Computed values

Calculations on tetragonal NbTiN2 (No. 123) with r²SCAN yield a calculated bandgap of 0.0 eV.
Calculations on Na2TaNbO6 (P4/mmm) with HSE06 yield a calculated bandgap of 3.2 eV.
With PBE, we obtain for the (11-20) trigonal ZnCd2S2Se surface (No. 156) (film 8.3 angstroms in thickness) a calculated bandgap of 1.7 eV.
Calculations on monoclinic Al2In2P3As (No. 8) with PBE yield a calculated bandgap of 1.0 eV.
With r²SCAN+rVV10, we obtain for TiSe2O6 (P21/c) a calculated bandgap of 2.9 eV.
Calculations on a 2D sheet of 3R-tungsten disulfide (No. 160) (5 ML) with vdW-DF-cx yield a calculated bandgap of 0.9 eV. Measurements on WS2 (R3m) find an optical gap of 2.02 eV (film, 1 layer, photoluminescence band centre).
Calculations on a thin (110)-oriented layer of InP (indium phosphide) (thickness ≈ 8 Å, Sb substituted for the outermost P) with HSE06@PBE yield a calculated bandgap of 1.0 eV.
With vdW-DF-C09, we obtain for a 2D sheet of monoclinic MoNbS4 (No. 12) (1-layer slab) a calculated bandgap of 0.0 eV.
With HSE06@PBE, we obtain for the (110) tetragonal GeSiO4 surface (No. 109) (film 4.3 angstroms in thickness) a calculated bandgap of 5.0 eV.
With LDA (VWN), we obtain for the (11-20) surface of InGaTe2 (R-3m) (8.5 Å film) a calculated bandgap of 0.0 eV.
With HSE06+D3(BJ)-ATM, we obtain for monoclinic Ag10SbPS8 (No. 8) a calculated bandgap of 1.7 eV.
With LDA, we obtain for AlVSe4 (P2/m) a calculated bandgap of 0.0 eV.
With r²SCAN, we obtain for the (11-20) R8 germanium surface (H-capped slab of thickness 17.5 Å) a calculated bandgap of 0.2 eV.
With HSE06@PBE, we obtain for rhombohedral ZrHfCd2O6 (No. 146) a calculated bandgap of 4.1 eV.
With HSE03, we obtain for the (100) tetragonal SnZrSr2O6 surface (No. 127) (film 8.7 angstroms in thickness) a calculated bandgap of 3.5 eV.
With HSEsol, we obtain for a 2D sheet of 1T-tin diselenide (2 ML) a calculated bandgap of 1.2 eV. Measurements on bulk SnSe2 (1T layered hexagonal (trigonal), P-3m1) find a band gap of 1.0 eV (optical absorption).
With PBE, we obtain for the (100) surface of MnP-type IrSi (Pnma) (11.1 Å film) a calculated bandgap of 0.0 eV.
Calculations on a 2D sheet of monoclinic Ga4SeS3 (No. 8) (1-layer slab) with GLLB-SC yield a calculated bandgap of 3.7 eV.
Calculations on tetragonal Al2AsP (No. 115) with vdW-DF-C09 yield a calculated bandgap of 1.2 eV.
Calculations on the (11-20) surface of hexagonal Ni2Ge (dinickel germanide) (No. 194) (film 4.0 angstroms in thickness) with PBE yield a calculated bandgap of 0.0 eV.
With HSE06, we obtain for the (11-20) rhombohedral InBNP surface (No. 160) (film 6.8 angstroms in thickness) a calculated bandgap of 1.2 eV.
With r²SCAN, we obtain for the (100) surface of Hf3Ge2 (P4/mbm) (7.1 Å film) a calculated bandgap of 0.0 eV. Experimentally, bulk Hf3Ge2 (P4/mbm) has a band gap of 0 eV (metallic, no gap).
With PBE, we obtain for rhombohedral Mg3P2O8 (No. 166) a calculated bandgap of 4.3 eV.
Calculations on the (110) monoclinic Al5Cu3Ru2 surface (No. 12) (film 7.9 angstroms in thickness) with BLYP yield a calculated bandgap of 0.0 eV.